DFT results

Within r2SCAN meta-GGA, A15 vanadium-gallium (FM) is found to have a density of states within about 0.2 eV of the Fermi level of 1.117 states/eV per atom, a spin polarisation near the Fermi level of -46.68 % and a largest spin moment on one atom of 0.539 μB.
Within HSE06 hybrid DFT, monoclinic HfCl4 (hafnium(IV) chloride) (space group P2/c) is found to have a calculated smallest direct gap of 5.271 eV.
Within RPBE, trigonal CoPd (space group P3m1) is found to have a magnetic moment of 1.09 μB per atom. Experiment gives CoPd (alloy, Fm-3m) a saturation moment per atom of 1.165 μB (magnetic induction).
Within MACE-MPA-0 (machine-learned potential), hexagonal HfTaNi6 (space group P-6m2) (+1% isotropic strain within the (11-20) plane) is found to have a volume of 12.8 Å³ per atom.
trigonal Y2AsTe2S (space group P-3m1) was studied in DFT (PBE), where its volume equals 25.6 Å³ per atom.
monoclinic ordered Sn0.5Si0.5O2 (space group Pc) (-1% isotropic strain within the (001) plane) was studied in MACE-MPA-0 (machine-learned potential), where its volume equals 16.0 Å³ per atom.
Within DFT (PBEsol), rock-salt strontium monosulfide (space group Fm-3m) is found to have a volume of 26.7 Å³ per atom. In the lab, it shows a volume of 27.26 Å³/atom (diffraction).
Within HSE06@PBE, rhombohedral HfSiC2 (space group R3m) (+1.5% axial strain in the [1-100] direction) is found to have a calculated smallest direct gap of 2.137 eV.
monoclinic Li6NbAsO8 (space group P2) (+3% axial strain in the [010] direction) was studied in PET-MAD-S 1.6+D3(BJ) (machine-learned potential), where its volume equals 8.8 Å³ per atom.
Within MACE-MPA-0 (machine-learned potential), tetragonal BaCa2Sn3O9 (space group P4/mmm) is found to have a volume of 13.8 Å³ per atom.
Within r2SCAN meta-GGA, cubic K3Sb (space group Fm-3m) (at 3 GPa) is found to have a volume of 32.7 Å³ per atom. In experiments on K3Sb (Fm-3m) at ambient pressure, the volume is 38.29 Å³/atom (diffraction).
trigonal YBiIn2O6 (space group P-3m1) (+4.5% isotropic strain within the (0001) plane) was studied in SevenNet-l3i5 (machine-learned potential), where its energy relative to the unstrained cell equals 32.17 meV/atom and its mean in-plane stress, positive in tension equals 6.914 GPa.